When B₂Al₂AsPSb₂ (R3m) is calculated with DFT (PBEsol), the mean electron mass is 0.32 m_e.
We ran HSE06 hybrid DFT on a Br substitutional on Te (next to 6 Bi) in a sheet of GeBi₂Te₄ (6.25% Br-doped, at an in-plane biaxial strain of +3%) (remark: doubtful) and found that its net spin moment of the cell is 0.499 μB and its largest spin moment on one atom is 0.038 μB.
When neutral interstitial H in Ga₄PSb₃ (Amm2) (cell size N_atoms = 32) is calculated with DFT (PBEsol), the largest shift of a host atom is 0.604 Å.
When HfZrSi₄ (F222) is calculated with SevenNet-l3i5 (machine-learned potential), the volume is 16.4 Å³/atom.
We ran DFT (PBEsol) on O substituting for N in HfN (F-43m) (1 in 16) and found that its substitution energy is -1.31 eV.
We ran DFT (PBE) on a (001) film of LaBi (about 10 Å thick, with Ga for the outermost La) and found that its mean distance to the nearest neighbour is 3.174 Å, its height between the outermost atoms is 6.677 Å and its distance from a replaced site to the nearest atom of the rest of the film is 3.013 Å.
We ran DFT (PBE) on a (100)-oriented surface of TiWO₅ (Pmn2₁) (7.6-Å-thick slab) and found that its calculated band gap is 2.06 eV.
When a neutral vacancy on the Sn sublattice in SnSiO₄ (Cmmm) (cell size N_atoms = 24) is calculated with DFT (PBEsol), the mean outward shift of the defect site's first shell of neighbours is 0.109 Å and the largest shift of a host atom is 0.355 Å.
When a (112̄0)-oriented surface of Li₂Zn₂PAs (R3m) (4.1-Å-thick slab) is calculated with DFT-LDA, the ionization energy is 4.37 eV.
We ran DFT (PBE) on a neutral vacancy on the Nb sublattice in TaNb₂CN₂ (Immm) (vs. pure elements, 30 atoms/cell) (remark: doubtful: the cells may differ in a second way, such as a distortion that only some of them made, so their differences needn't come from the stated change) and found that its defect formation energy is 0.92 eV.
We ran BLYP on a neutral As-on-Zn antisite (4-fold site) in CaMgZn₄As₄ (P1̄) (vs. pure elements, 30 atoms/cell) (remark: doubtful: it includes the strain energy of another functional's geometry) and found that its defect formation energy is 2.58 eV.
When an Au substitutional on Ge in rhombohedral GeTe (biaxial ε_∥ = -1.6% on (0001), 12.5% Au) is calculated with DFT (PBEsol), the lattice constant a is 4.096 Å, the lattice constant c is 10.33 Å, the mean distance from the doped site to its 6 nearest neighbours is 2.913 Å and the change in volume per atom is -2.315 %.
We ran MACE-MPA-0 (machine-learned potential) on TiHf₂NbO₈ (C2/m) and found that its shear modulus (Hill average) is 82.27 GPa, its Young's modulus (Hill average) is 216.4 GPa and its Poisson's ratio (Hill average) is 0.315.
We ran DFT (PBEsol) on a (110) slab of Ac (~10 Å thick, outermost Ac replaced by Pb) (remark: doubtful) and found that its density of states within about 0.2 eV of the Fermi level is 1.359 states/eV per atom.
When Ge₂Si (Imma) is calculated with DFT (PBEsol), the volume is 21.9 Å³/atom.
We ran DFT (PBEsol) on AlTaO₄ (C2/m) and found that its volume is 11.8 Å³/atom. Experimentally, it has a volume of 11.73 Å³/atom (diffraction).
When a (110)-oriented surface of RuAl₂ (I4/mmm) (17.8-Å-thick slab) is calculated with DFT (PBEsol) (remark: doubtful: it includes the strain energy of another functional's geometry), the surface energy is 1.97 J/m2.
We ran r2SCAN meta-GGA on a (001)-oriented surface of ZrTa₂C₃ (Immm) (14.5-Å-thick slab) (remark: doubtful: it includes the strain energy of another functional's geometry) and found that its surface energy is 3.86 J/m2.
We ran PET-OMat-S (machine-learned potential) on a (001)-oriented surface of WSBr (F4̄3m) (10.1-Å-thick slab) and found that its surface energy is 0.20 J/m2.
When a P substitutional on N (next to 3 Al and 1 Ga) in GaAlN₂ (P3m1) (substituted fraction x = 1/18) is calculated with r2SCAN meta-GGA (remark: doubtful: it includes the strain energy of another functional's geometry), the substitution energy is 3.54 eV.
We ran SevenNet-l3i5 (machine-learned potential) on MnRe3Ni8In4 (Pm-3m) and found that its elastic Debye temperature is 235.8 K.
When a (110)-oriented surface of zinc blende SiGe (F4̄3m) (hydrogen-terminated film, 4.0 Å thick) is calculated with DFT (PBE), the surface energy relative to the bulk and H2 molecules is 0.221 J/m².
When a Ge substitutional on Ga in chalcopyrite LiGaTe₂ (I4̄2d) (substituted fraction x = 1/10) is calculated with PBE0@PBE, the calculated gap between filled and empty levels is 1.242 eV, the net spin moment of the cell is 0.988 μB and the largest spin moment on one atom is 0.102 μB.
When a (001)-oriented surface of CoAl₂ (I4/mmm) (4.1-Å-thick slab) is calculated with DFT (PBE), the work function is 3.81 eV.
We ran SevenNet-l3i5 (machine-learned potential) on Cd₃HgTe₂S₂ (Cm) and found that its transverse speed of sound in a polycrystal is 1.451 km/s and its elastic Debye temperature is 154.6 K.
We ran DFT (PBE) on a (112̄0)-oriented surface of PtCoSi₄ (R3̄m) (3.9-Å-thick slab) (remark: doubtful: it includes the strain energy of another functional's geometry) and found that its surface energy is 1.34 J/m2.
When the (11-20) surface of AgInS2 (P3m1) (6.1 Å film) is calculated with DFT (PBEsol), the surface energy is 0.28 J/m2.
When a neutral Li-on-Al antisite (site 1 of 2) in Li2AgAl3O6 (C2/m) (36-atom cell) is calculated with PBE+D3 (remark: doubtful), the net spin moment of the cell is 1.995 μB.
We ran PET-MAD-S 1.6 (machine-learned potential) on SnPb₃F₈ (Pm3̄m) and found that its bulk modulus is 75 GPa.
When a neutral vacancy on the O sublattice (site 2 of 3) in Sn₃GeO₈ (Cmmm) (vs. pure elements, 24 atoms/cell) is calculated with DFT (PBEsol), the defect formation energy is 3.76 eV.
When a (112̄0)-oriented surface of InGaNAs (R3m) (3.6-Å-thick slab) is calculated with DFT-LDA, the mean distance to the nearest neighbour is 2.067 Å, the distance between the film's outermost nuclei is 2.956 Å and the shortest distance between two atoms is 1.843 Å.
We ran DFT (PBEsol) on neutral interstitial Cu in Zn₂HfSnO₆ (R3) (vs. pure elements, 40 atoms/cell) (remark: doubtful: it includes the strain energy of another functional's geometry) and found that its defect formation energy is 3.24 eV.